Relaxed structures from a DFT study of Co on Nb's site in Nb2O5 (C2/c)

They can include metastable forms and reference structures, such as a clean host or a free molecule. Learned potentials proposed many of the starting structures, and made any amorphous part.

A periodic cell (CoNb19O50, charge +4, atomic moments summing to 1.9 μB), relaxed in r2SCAN with forces of up to 0.62 eV/Å left:
70
Lattice="6.3972 -7.3394 0.0298 -7.8231 -2.4465 5.3619 -4.9713 -7.3394 -5.4214" pbc="T T T"
Nb -3.474 -10.99 -4.185
Nb -0.748 -13.446 -4.12
O -5.39 -6.903 -4.076
Co -3.794 -7.356 -3.664
O -1.757 -15.018 -3.427
O -1.731 -10.116 -3.441
O -4.192 -9.078 -3.105
O 2.254 -11.943 -3.024
O -0.781 -12.491 -2.567
O -7.099 -10.029 -2.565
O -0.711 -7.613 -2.575
O -3.273 -11.699 -2.119
O 3.198 -9.444 -2.054
O -3.255 -7.076 -2.016
Nb -4.151 -13.223 -1.463
O 0.451 -10.261 -1.461
Nb 2.144 -6.082 -1.452
Nb -1.352 -10.868 -1.449
Nb -7.872 -8.507 -1.438
O -6.066 -7.809 -1.352
Nb -1.398 -6.128 -1.364
O 0.336 -5.353 -1.433
O -6.009 -12.811 -1.323
Nb 2.233 -10.95 -1.207
Nb -4.386 -8.691 -1.153
O -8.859 -11.852 -0.776
O -2.599 -14.35 -0.72
O -2.429 -9.429 -0.73
O 3.923 -6.974 -0.73
O -2.428 -4.561 -0.719
O -4.996 -10.258 -0.317
O -4.978 -5.213 -0.308
O 1.414 -2.682 -0.292
O 1.406 -7.591 -0.244
O -7.841 -14.401 0.106
O -1.439 -11.937 0.081
O -7.869 -9.504 0.116
O -1.417 -2.17 0.133
O -1.411 -7.069 0.181
O -3.974 -12.661 0.603
O -3.964 -7.733 0.573
O 2.414 -5.216 0.618
O -3.942 -2.795 0.571
O -10.326 -10.171 0.673
Nb -8.467 -6.037 1.203
O -6.7 -11.856 1.302
Nb -8.422 -11.047 1.251
O -0.318 -9.351 1.312
Nb -2.082 -8.635 1.323
Nb 1.425 -8.496 1.327
O -6.76 -6.896 1.251
Nb -4.971 -6.139 1.277
Nb -2.088 -3.694 1.332
Nb -4.933 -11.141 1.405
O -0.297 -4.343 1.417
O -11.085 -7.743 1.487
O -3.163 -10.159 1.942
O -3.165 -5.236 1.943
O -9.708 -7.642 1.96
O -5.727 -4.582 2.332
O -5.708 -9.523 2.375
O 0.697 -7.049 2.532
O -2.153 -7.621 2.834
O -8.515 -5.131 2.772
O -4.673 -6.974 3.283
O -4.651 -2.087 3.312
Nb -5.662 -3.64 3.882
Nb -2.797 -10.929 4.018
O -1.03 -10.196 4.041
Nb -2.853 -6.083 3.977

A periodic cell (CoNb19O50, charge +5, atomic moments summing to 2.8 μB), relaxed in r2SCAN with forces of up to 0.76 eV/Å left:
70
Lattice="6.3972 -7.3394 0.0298 -7.8231 -2.4465 5.3619 -4.9713 -7.3394 -5.4214" pbc="T T T"
Nb -3.448 -11.013 -4.202
Nb -0.769 -13.447 -4.125
O -5.404 -6.985 -4.137
Co -3.873 -7.549 -3.718
O -1.721 -10.131 -3.461
O -1.76 -15.016 -3.413
O 2.235 -11.975 -3.104
O -4.208 -9.17 -3.084
O -0.756 -12.492 -2.583
O -0.735 -7.622 -2.586
O -7.085 -10.027 -2.542
O -3.245 -11.686 -2.121
O 3.188 -9.489 -2.076
O -3.308 -7.101 -2.113
Nb -1.326 -10.839 -1.473
O 0.482 -10.271 -1.494
Nb 2.138 -6.089 -1.463
Nb -4.152 -13.162 -1.425
Nb -7.885 -8.493 -1.428
O -6.066 -7.809 -1.365
Nb -1.418 -6.146 -1.388
O 0.316 -5.381 -1.428
O -6.015 -12.786 -1.324
Nb -4.398 -8.666 -1.093
Nb 2.264 -10.85 -1.011
O -8.86 -11.866 -0.78
O 3.909 -6.999 -0.752
O -2.594 -14.324 -0.721
O -2.42 -9.42 -0.737
O -2.45 -4.568 -0.707
O -5.002 -10.259 -0.319
O -4.962 -5.22 -0.348
O 1.407 -2.703 -0.301
O 1.403 -7.599 -0.238
O -7.81 -14.437 0.097
O -1.406 -11.904 0.069
O -7.883 -9.495 0.125
O -1.44 -2.201 0.132
O -1.424 -7.075 0.163
O -3.957 -12.629 0.59
O -3.963 -7.73 0.588
O 2.431 -5.248 0.605
O -10.34 -10.205 0.672
O -3.963 -2.765 0.675
Nb -8.412 -11.052 1.23
O -6.74 -6.885 1.246
Nb -8.425 -5.99 1.183
O -6.7 -11.88 1.293
O -0.317 -9.359 1.326
Nb -2.076 -8.649 1.322
Nb -4.962 -6.1 1.273
Nb -4.951 -11.128 1.416
Nb 1.368 -8.397 1.392
O -0.261 -4.378 1.446
Nb -2.027 -3.706 1.374
O -11.064 -7.606 1.46
O -3.156 -5.232 1.948
O -3.172 -10.158 1.955
O -9.723 -7.544 1.976
O -5.721 -4.569 2.321
O -5.734 -9.53 2.36
O 0.666 -7.009 2.556
O -2.143 -7.621 2.826
O -8.491 -5.106 2.767
O -4.677 -6.981 3.277
O -4.66 -2.072 3.334
Nb -5.648 -3.641 3.886
Nb -2.782 -10.938 4.016
Nb -2.846 -6.105 3.974
O -1.024 -10.205 4.061

A periodic cell (CoNb19O50, charge +5, atomic moments summing to 4.6 μB), relaxed in r2SCAN with forces of up to 0.26 eV/Å left:
70
Lattice="6.3972 -7.3394 0.0298 -7.8231 -2.4465 5.3619 -4.9713 -7.3394 -5.4214" pbc="T T T"
Nb -3.424 -11.048 -4.224
O -5.348 -6.945 -4.204
Nb -0.706 -13.469 -4.135
Co -3.847 -7.604 -3.642
O -1.731 -10.124 -3.476
O -1.742 -15.019 -3.425
O 2.261 -11.964 -3.13
O -4.21 -9.202 -3.082
O -0.759 -12.487 -2.595
O -0.79 -7.613 -2.608
O -7.085 -10.027 -2.542
O -3.251 -11.683 -2.129
O 3.186 -9.496 -2.073
O -3.334 -7.032 -2.014
Nb -1.323 -10.848 -1.49
O 0.481 -10.277 -1.494
Nb 2.129 -6.086 -1.458
Nb -4.152 -13.155 -1.426
Nb -7.88 -8.487 -1.44
O -6.054 -7.81 -1.395
Nb -1.433 -6.156 -1.36
O 0.312 -5.391 -1.426
O -6.011 -12.785 -1.327
Nb 2.257 -10.864 -1.002
Nb -4.389 -8.636 -1.017
O -8.851 -11.865 -0.795
O -2.423 -9.41 -0.751
O 3.909 -7.002 -0.754
O -2.593 -14.322 -0.729
O -2.44 -4.561 -0.695
O -5.013 -10.248 -0.301
O 1.399 -7.611 -0.257
O -4.956 -5.232 -0.339
O 1.411 -2.715 -0.312
O -7.821 -14.424 0.098
O -1.411 -11.895 0.063
O -7.888 -9.476 0.121
O -1.436 -2.197 0.141
O -1.427 -7.083 0.189
O -3.96 -12.63 0.588
O -10.394 -10.23 0.575
O 2.441 -5.272 0.592
O -3.979 -7.751 0.655
O -3.965 -2.768 0.675
Nb -8.436 -11.036 1.203
O -6.742 -6.888 1.238
Nb -8.425 -5.984 1.183
O -6.726 -11.868 1.292
O -0.303 -9.367 1.329
Nb -2.066 -8.668 1.342
Nb -4.974 -6.075 1.307
Nb -4.966 -11.133 1.427
Nb 1.378 -8.387 1.381
O -0.256 -4.381 1.439
Nb -2.022 -3.706 1.373
O -11.046 -7.595 1.456
O -3.145 -5.237 1.947
O -3.174 -10.17 1.953
O -9.723 -7.53 1.992
O -5.724 -4.568 2.329
O -5.738 -9.534 2.366
O 0.675 -7 2.545
O -2.132 -7.634 2.84
O -8.488 -5.112 2.77
O -4.677 -6.98 3.284
O -4.655 -2.064 3.33
Nb -5.663 -3.617 3.899
Nb -2.796 -10.942 4.017
O -1.038 -10.201 4.017
Nb -2.847 -6.098 3.967

A periodic cell (CoNb19O50, charge +3, atomic moments summing to 3 μB), relaxed in r2SCAN with forces of up to 0.41 eV/Å left:
70
Lattice="6.3972 -7.3394 0.0298 -7.8231 -2.4465 5.3619 -4.9713 -7.3394 -5.4214" pbc="T T T"
Nb -3.466 -10.979 -4.196
Nb -0.702 -13.482 -4.137
O -5.443 -6.964 -4.13
Co -3.786 -7.447 -3.772
O -1.707 -10.138 -3.467
O -1.775 -15.011 -3.403
O 2.232 -11.922 -3.111
O -4.186 -9.273 -3.063
O -0.745 -12.495 -2.565
O -0.774 -7.6 -2.626
O -7.086 -10.034 -2.545
O -3.245 -11.716 -2.111
O 3.185 -9.485 -2.06
O -3.279 -7.032 -1.967
Nb -1.3 -10.878 -1.508
O 0.488 -10.253 -1.483
O 0.279 -5.392 -1.475
Nb -4.146 -13.162 -1.389
Nb -7.837 -8.478 -1.448
O -6.038 -7.799 -1.372
Nb -1.501 -6.179 -1.355
Nb 2.08 -6.04 -1.404
O -6.01 -12.789 -1.315
Nb -4.317 -8.655 -1.249
Nb 2.263 -10.842 -1.001
O -8.829 -11.878 -0.836
O -2.396 -9.435 -0.756
O -2.598 -14.339 -0.706
O 3.906 -6.996 -0.726
O -2.44 -4.549 -0.678
O -4.96 -10.198 -0.28
O -4.958 -5.217 -0.336
O 1.407 -2.733 -0.336
O 1.394 -7.585 -0.21
O -7.853 -14.405 0.099
O -1.416 -11.898 0.083
O -7.797 -9.482 0.099
O -1.443 -2.207 0.139
O -1.387 -7.084 0.199
O -10.294 -10.249 0.492
O -3.976 -12.634 0.616
O -3.938 -7.748 0.628
O 2.404 -5.227 0.602
O -3.978 -2.758 0.685
Nb -8.475 -11.006 1.181
O -6.756 -6.897 1.23
Nb -8.44 -5.978 1.191
O -6.736 -11.85 1.267
O -0.328 -9.368 1.338
Nb -2.112 -8.674 1.324
Nb -4.957 -6.166 1.253
Nb -5.005 -11.077 1.397
Nb 1.351 -8.389 1.423
O -0.272 -4.411 1.433
Nb -2.026 -3.724 1.373
O -11.09 -7.623 1.479
O -3.131 -5.256 1.926
O -3.169 -10.184 1.97
O -9.751 -7.536 1.996
O -5.668 -4.609 2.336
O -5.718 -9.541 2.433
O 0.639 -7.011 2.583
O -2.141 -7.65 2.835
O -8.493 -5.124 2.787
O -4.683 -6.988 3.281
O -4.648 -2.064 3.322
Nb -5.652 -3.624 3.883
Nb -2.816 -10.933 4.028
O -1.046 -10.221 4.02
Nb -2.849 -6.108 3.962

A periodic cell (CoNb19O50, charge +3, atomic moments summing to 4.7 μB), relaxed in r2SCAN with forces of up to 0.44 eV/Å left:
70
Lattice="6.3972 -7.3394 0.0298 -7.8231 -2.4465 5.3619 -4.9713 -7.3394 -5.4214" pbc="T T T"
Nb -3.493 -10.984 -4.18
O -5.391 -6.934 -4.224
Nb -0.731 -13.454 -4.13
Co -3.793 -7.39 -3.688
O -1.727 -10.124 -3.456
O -1.748 -15.008 -3.43
O 2.277 -11.895 -2.999
O -4.178 -9.204 -3.036
O -0.741 -12.486 -2.572
O -7.097 -10.029 -2.567
O -0.771 -7.607 -2.609
O -3.255 -11.735 -2.117
O 3.204 -9.428 -2.034
O -3.292 -7.026 -1.943
Nb -1.342 -10.877 -1.469
Nb -4.14 -13.236 -1.443
O 0.45 -10.242 -1.445
Nb -7.85 -8.497 -1.448
O -6.051 -7.796 -1.374
Nb 2.105 -6.059 -1.433
O 0.299 -5.374 -1.449
O -5.998 -12.812 -1.316
Nb -1.46 -6.152 -1.348
Nb 2.227 -10.947 -1.213
Nb -4.351 -8.666 -1.178
O -8.839 -11.868 -0.807
O -2.591 -14.357 -0.707
O -2.418 -9.431 -0.738
O 3.905 -6.968 -0.731
O -2.426 -4.548 -0.699
O -4.987 -10.217 -0.274
O -4.97 -5.208 -0.292
O 1.405 -2.701 -0.302
O 1.398 -7.585 -0.233
O -7.836 -14.394 0.113
O -1.434 -11.929 0.072
O -7.839 -9.488 0.103
O -1.409 -2.17 0.141
O -1.402 -7.077 0.203
O -10.349 -10.207 0.516
O -3.966 -12.642 0.611
O -3.948 -7.748 0.631
O 2.413 -5.216 0.622
O -3.938 -2.789 0.579
Nb -8.477 -11.023 1.207
O -6.759 -6.899 1.249
Nb -8.457 -6.018 1.219
O -6.74 -11.831 1.288
O -0.317 -9.358 1.307
Nb -2.099 -8.65 1.341
Nb 1.414 -8.505 1.332
Nb -4.966 -6.151 1.283
Nb -2.09 -3.701 1.331
Nb -4.972 -11.133 1.403
O -0.306 -4.369 1.408
O -11.053 -7.686 1.506
O -3.145 -5.25 1.943
O -3.171 -10.166 1.95
O -9.685 -7.589 1.989
O -5.717 -9.531 2.405
O -5.696 -4.61 2.353
O 0.699 -7.064 2.548
O -8.5 -5.115 2.785
O -2.136 -7.64 2.852
O -4.67 -6.98 3.298
O -4.64 -2.084 3.298
Nb -5.672 -3.615 3.889
Nb -2.822 -10.917 4.031
O -1.043 -10.198 3.978
Nb -2.846 -6.086 3.977

A periodic cell (CoNb47O120, charge +3, atomic moments summing to 2.7 μB), relaxed in r2SCAN with forces of up to 0.19 eV/Å left:
168
Lattice="-12.7944 0 -0.0595 -3.5454 7.3394 -10.813 -3.5454 -7.3394 -10.813" pbc="T T T"
O -17.482 -0.194 -20.764
Co -18.189 1.103 -19.863
O -10.197 -0.362 -19.663
O -12.725 0.314 -19.178
O -15.583 -0.28 -18.716
O -11.721 -2.06 -18.254
O -18.049 0.375 -18.227
Nb -9.914 -1.184 -17.583
O -8.121 -0.424 -17.641
Nb -12.694 1.275 -17.633
O -14.472 2.052 -17.596
Nb -6.394 -1.253 -17.509
Nb -16.213 1.286 -17.529
O -17.325 2.793 -16.954
O -17.347 -2.082 -16.941
O -10.944 0.374 -16.94
O -13.498 -0.259 -16.514
O -7.113 -2.74 -16.416
O -7.078 2.147 -16.431
O -9.929 2.745 -16.063
O -9.908 -2.151 -16.045
O -16.283 0.278 -16.013
O -12.446 -2.762 -15.56
O -12.44 2.09 -15.565
O -6.038 -0.361 -15.528
Nb -13.482 -1.198 -14.963
O -8.894 -4.428 -14.866
Nb -10.687 -3.69 -14.877
Nb -7.111 -3.738 -14.852
O -15.243 -1.985 -14.872
Nb -17.038 -1.267 -14.896
O -8.856 0.461 -14.876
Nb -10.627 1.215 -14.88
Nb -7.068 1.188 -14.88
O -15.26 2.903 -14.926
Nb -17.042 3.623 -14.92
Nb -13.463 3.612 -14.929
O -5.285 -2.821 -14.195
O -11.665 -0.34 -14.229
O -5.274 2.083 -14.206
O -11.707 4.564 -14.228
O -14.184 0.328 -13.786
O -14.252 5.178 -13.778
O -7.799 -2.151 -13.725
O -7.808 2.733 -13.732
O -14.256 -4.639 -13.649
O -17.084 -5.194 -13.364
O -10.666 -2.691 -13.35
O -17.05 -0.296 -13.354
O -17.075 4.614 -13.392
O -10.656 2.201 -13.35
O -13.186 -2.015 -12.928
O -13.183 2.841 -12.861
O -6.801 5.262 -12.856
O -6.823 -4.536 -12.835
O -6.767 0.378 -12.832
Nb -14.227 6.119 -12.253
Nb -11.415 -6.105 -12.184
Nb -7.851 -6.107 -12.248
O -9.648 -5.366 -12.17
Nb -4.985 -3.614 -12.193
Nb -14.104 -3.473 -12.242
Nb -7.752 -1.169 -12.191
Nb -11.307 -1.112 -12.207
Nb -14.188 1.277 -12.226
Nb -4.963 1.284 -12.153
O -15.969 2 -12.211
Nb -11.391 3.745 -12.176
Nb -7.814 3.707 -12.194
O -9.598 4.449 -12.181
Nb -5.013 6.15 -12.177
O -15.97 -3.007 -12.123
O -9.556 -0.418 -12.141
O -12.382 0.385 -11.556
O -12.591 -4.617 -11.492
O -6 -2.068 -11.52
O -5.993 2.823 -11.515
O -12.424 5.302 -11.479
O -14.893 -0.305 -11.08
O -8.539 -2.702 -11.023
O -8.52 2.182 -11.017
O -14.909 4.691 -10.995
O -8.517 7.058 -11.036
O -11.463 -2.196 -10.716
O -11.377 2.75 -10.652
O -11.463 -7.061 -10.61
O -15.666 -5.802 -10.638
O -5.042 -4.581 -10.631
O -4.97 0.299 -10.615
O -4.978 5.209 -10.618
O -13.99 -2.905 -10.177
O -13.892 2.098 -10.174
O -7.59 -5.235 -10.087
O -7.49 -0.346 -10.125
O -7.479 4.533 -10.142
O -3.557 -6.585 -9.785
Nb -5.947 -6 -9.532
O -10.345 -4.413 -9.516
Nb -12.133 -3.702 -9.517
O -3.914 -1.981 -9.462
Nb -14.938 -1.249 -9.519
O -10.305 0.469 -9.496
Nb -12.089 1.187 -9.494
Nb -8.516 1.198 -9.483
O -3.886 2.928 -9.457
Nb -14.894 3.629 -9.497
Nb -5.682 3.629 -9.466
Nb -8.454 6.079 -9.491
Nb -8.615 -3.555 -9.425
Nb -5.697 -1.231 -9.45
O -10.252 5.335 -9.434
Nb -12.002 6.046 -9.433
O -13.116 -0.369 -8.868
O -13.081 -5.318 -8.766
O -6.724 -2.787 -8.819
O -6.709 2.096 -8.804
O -13.095 4.552 -8.827
O -15.503 -4.778 -8.335
O -9.28 -2.099 -8.307
O -2.843 0.291 -8.315
O -9.232 2.736 -8.31
O -2.81 5.22 -8.291
O -12.105 -2.722 -7.989
O -12.092 2.169 -7.956
O -5.674 -5.187 -7.943
O -5.691 -0.272 -7.902
O -5.667 4.615 -7.928
O -8.177 -4.486 -7.453
O -14.609 -2.108 -7.498
O -14.611 2.829 -7.472
O -8.216 0.387 -7.419
Nb -2.798 -3.673 -6.778
Nb -6.4 -3.58 -6.768
O -4.577 -2.947 -6.83
Nb -12.829 -1.177 -6.808
O -11.037 -0.43 -6.796
Nb -6.406 1.285 -6.753
Nb -2.839 1.274 -6.771
O -4.618 2.003 -6.755
Nb -12.786 3.705 -6.78
Nb -9.216 3.734 -6.789
O -11.01 4.448 -6.779
Nb -9.258 -1.106 -6.723
O -13.84 0.365 -6.162
O -7.418 -2.054 -6.108
O -7.432 2.828 -6.099
O -9.935 -2.702 -5.626
O -3.561 -0.29 -5.628
O -9.956 2.22 -5.584
O -12.809 -2.161 -5.278
O -6.415 0.309 -5.209
O -12.807 2.724 -5.245
O -2.527 -2.841 -4.776
O -8.937 -0.325 -4.736
O -2.541 2.085 -4.717
O -5.346 -1.985 -4.087
Nb -3.538 -1.294 -4.112
Nb -7.118 -1.246 -4.068
O -11.744 0.459 -4.107
Nb -13.529 1.176 -4.099
Nb -9.977 1.221 -4.062
O -1.78 -0.368 -3.427
O -8.17 2.12 -3.369
O -4.317 0.281 -2.963
O -7.147 -0.277 -2.505
O -9.671 0.35 -2.03
O -12.466 -0.476 -1.435
O -2.476 0.389 -0.727

A periodic cell (CoNb47O120, charge +3, atomic moments summing to 3 μB), relaxed in r2SCAN with forces of up to 0.13 eV/Å left:
168
Lattice="-12.7944 0 -0.0595 -3.5454 7.3394 -10.813 -3.5454 -7.3394 -10.813" pbc="T T T"
O -7.552 0.393 -20.288
Co -18.75 -0.189 -19.965
O -10.29 -0.348 -19.619
O -12.801 0.312 -19.161
O -15.692 -0.246 -18.8
O -11.76 -2.073 -18.251
O -18.204 0.315 -18.175
O -14.639 1.987 -17.681
Nb -9.985 -1.163 -17.575
Nb -16.408 1.197 -17.56
Nb -12.829 1.311 -17.646
O -8.171 -0.469 -17.524
Nb -6.447 -1.265 -17.363
O -17.354 -2.1 -16.899
O -11 0.384 -16.949
O -17.387 2.798 -16.92
O -13.53 -0.244 -16.506
O -7.081 2.137 -16.475
O -7.112 -2.81 -16.388
O -9.927 2.768 -16.069
O -9.956 -2.148 -16.037
O -16.311 0.278 -16.009
O -12.467 -2.765 -15.557
O -12.46 2.099 -15.589
O -6.067 -0.374 -15.493
Nb -13.5 -1.207 -14.968
Nb -10.683 -3.675 -14.876
O -15.251 -2.002 -14.859
Nb -17.044 -1.295 -14.862
O -8.864 0.493 -14.899
Nb -10.644 1.237 -14.943
Nb -7.087 1.234 -14.878
O -15.22 2.89 -14.876
Nb -16.96 3.624 -14.875
Nb -13.43 3.665 -14.916
O -8.891 -4.434 -14.849
Nb -7.106 -3.789 -14.787
O -5.272 -2.827 -14.17
O -11.665 -0.341 -14.245
O -5.265 2.11 -14.215
O -11.665 4.548 -14.248
O -14.184 0.319 -13.783
O -14.201 5.171 -13.758
O -14.224 -4.648 -13.652
O -7.785 -2.148 -13.725
O -7.784 2.752 -13.736
O -17.056 -5.181 -13.356
O -10.647 2.175 -13.381
O -17.033 4.646 -13.372
O -10.655 -2.678 -13.342
O -17.043 -0.293 -13.342
O -13.164 -2.012 -12.933
O -13.149 2.824 -12.86
O -6.793 -4.518 -12.801
O -6.758 0.386 -12.845
O -6.779 5.29 -12.834
Nb -14.07 -3.478 -12.253
Nb -11.27 -1.021 -12.299
Nb -11.402 -6.101 -12.18
O -9.633 -5.305 -12.167
Nb -7.72 -1.177 -12.187
O -9.525 -0.374 -12.176
Nb -14.193 1.297 -12.241
Nb -4.965 1.291 -12.156
O -15.976 2.019 -12.225
Nb -11.351 3.71 -12.181
Nb -7.783 3.735 -12.183
O -9.567 4.444 -12.197
Nb -14.196 6.15 -12.217
Nb -7.86 -6.028 -12.095
Nb -4.942 -3.636 -12.14
O -15.931 -3.009 -12.107
Nb -4.971 6.191 -12.148
O -12.373 0.398 -11.568
O -12.549 -4.587 -11.463
O -5.979 -2.072 -11.518
O -5.986 2.83 -11.508
O -12.359 5.251 -11.544
O -14.901 -0.261 -11.08
O -8.532 -2.689 -11.029
O -8.508 2.187 -11.025
O -14.903 4.609 -11.042
O -8.544 7.069 -11.033
O -11.376 -2.09 -10.724
O -11.353 -7.061 -10.645
O -4.969 -4.61 -10.601
O -4.963 0.314 -10.613
O -11.347 2.73 -10.642
O -4.963 5.187 -10.627
O -13.922 -2.804 -10.202
O -13.887 2.091 -10.172
O -13.821 6.899 -10.218
O -7.528 -5.229 -10.147
O -7.472 -0.343 -10.135
O -7.482 4.548 -10.148
Nb -12.008 -3.5 -9.6
Nb -5.702 -6.144 -9.475
O -10.326 -4.409 -9.522
Nb -8.524 -3.654 -9.486
O -3.899 -1.96 -9.481
Nb -14.93 -1.213 -9.531
Nb -5.686 -1.218 -9.452
O -10.289 0.464 -9.482
Nb -12.065 1.191 -9.486
Nb -8.501 1.209 -9.491
Nb -14.872 3.619 -9.508
Nb -5.674 3.649 -9.455
O -10.268 5.331 -9.467
Nb -12.041 6.049 -9.494
Nb -8.488 6.083 -9.484
O -3.881 2.95 -9.414
O -14.63 -5.155 -9.297
O -13.29 -5.076 -8.771
O -6.717 -2.787 -8.834
O -13.103 -0.361 -8.846
O -6.705 2.105 -8.806
O -13.089 4.526 -8.828
O -15.532 -4.57 -8.567
O -9.251 -2.129 -8.338
O -2.822 0.307 -8.302
O -9.236 2.73 -8.317
O -2.762 5.359 -8.341
O -12.056 -2.672 -7.981
O -5.683 -5.168 -7.927
O -5.67 -0.268 -7.905
O -12.093 2.163 -7.947
O -5.682 4.645 -7.928
O -8.206 -4.495 -7.45
O -14.61 -2.107 -7.494
O -14.625 2.859 -7.455
O -8.191 0.382 -7.435
O -4.545 -2.973 -6.867
Nb -6.407 -3.621 -6.81
Nb -9.205 -1.155 -6.788
Nb -12.771 -1.147 -6.801
O -11.002 -0.432 -6.763
Nb -6.404 1.296 -6.761
Nb -2.825 1.287 -6.757
Nb -12.789 3.72 -6.779
Nb -9.233 3.718 -6.787
O -11.018 4.462 -6.782
O -4.608 1.998 -6.749
Nb -2.769 -3.459 -6.453
O -13.819 0.37 -6.152
O -7.406 -2.063 -6.135
O -7.431 2.832 -6.099
O -9.934 -2.713 -5.648
O -3.536 -0.273 -5.598
O -9.958 2.206 -5.596
O -12.828 -2.183 -5.285
O -6.392 0.306 -5.226
O -12.784 2.717 -5.249
O -2.56 -2.773 -4.689
O -8.909 -0.334 -4.74
O -2.526 2.071 -4.692
O -5.323 -1.966 -4.084
Nb -7.108 -1.235 -4.079
O -11.717 0.444 -4.085
Nb -13.483 1.191 -4.093
Nb -9.941 1.201 -4.075
Nb -3.603 -1.096 -3.971
O -1.738 -0.347 -3.384
O -8.157 2.131 -3.391
O -4.312 0.369 -2.902
O -7.109 -0.253 -2.529
O -9.625 0.357 -2.046
O -12.422 -0.434 -1.373
O -2.484 0.381 -0.703

A periodic cell (CoNb19O50, charge +5, atomic moments summing to 2.8 μB), relaxed in r2SCAN with forces of up to 0.67 eV/Å left:
70
Lattice="6.3972 -7.3394 0.0298 -7.8231 -2.4465 5.3619 -4.9713 -7.3394 -5.4214" pbc="T T T"
Nb -3.445 -11.006 -4.202
Nb -0.771 -13.446 -4.126
O -5.399 -6.972 -4.141
Co -3.864 -7.52 -3.703
O -1.721 -10.129 -3.46
O -1.761 -15.015 -3.414
O 2.25 -11.95 -3.142
O -4.208 -9.154 -3.084
O -0.758 -12.491 -2.583
O -0.732 -7.626 -2.579
O -7.085 -10.03 -2.539
O -3.245 -11.682 -2.118
O 3.182 -9.48 -2.07
O -3.302 -7.096 -2.09
Nb -1.327 -10.841 -1.47
O 0.483 -10.273 -1.495
Nb 2.14 -6.091 -1.465
Nb -4.155 -13.159 -1.425
Nb -7.885 -8.494 -1.429
O -6.066 -7.814 -1.358
Nb -1.417 -6.148 -1.38
O 0.32 -5.381 -1.429
O -6.017 -12.785 -1.33
Nb -4.398 -8.674 -1.097
Nb 2.263 -10.848 -1.005
O -8.861 -11.864 -0.781
O 3.911 -6.996 -0.753
O -2.594 -14.322 -0.724
O -2.417 -9.421 -0.734
O -2.448 -4.565 -0.715
O -4.957 -5.22 -0.353
O -4.996 -10.264 -0.316
O 1.404 -2.701 -0.304
O 1.405 -7.6 -0.239
O -7.815 -14.429 0.096
O -1.41 -11.905 0.074
O -7.888 -9.491 0.128
O -1.442 -2.201 0.132
O -1.421 -7.07 0.175
O -3.964 -12.641 0.596
O -3.966 -7.734 0.589
O 2.432 -5.245 0.606
O -10.34 -10.202 0.677
O -3.964 -2.766 0.677
Nb -8.412 -11.048 1.235
O -6.742 -6.882 1.244
Nb -8.43 -5.994 1.181
O -6.701 -11.877 1.293
O -0.317 -9.355 1.321
Nb -2.079 -8.65 1.323
Nb -4.962 -6.106 1.269
Nb -4.949 -11.131 1.42
Nb 1.364 -8.394 1.393
O -0.258 -4.373 1.446
Nb -2.025 -3.707 1.375
O -11.061 -7.662 1.471
O -3.157 -5.232 1.943
O -3.17 -10.163 1.953
O -9.716 -7.574 1.964
O -5.72 -4.569 2.317
O -5.734 -9.528 2.357
O 0.664 -7.006 2.556
O -2.148 -7.627 2.829
O -8.502 -5.118 2.768
O -4.678 -6.979 3.271
O -4.661 -2.07 3.331
Nb -5.645 -3.643 3.882
Nb -2.783 -10.939 4.015
O -1.024 -10.21 4.049
Nb -2.85 -6.103 3.972
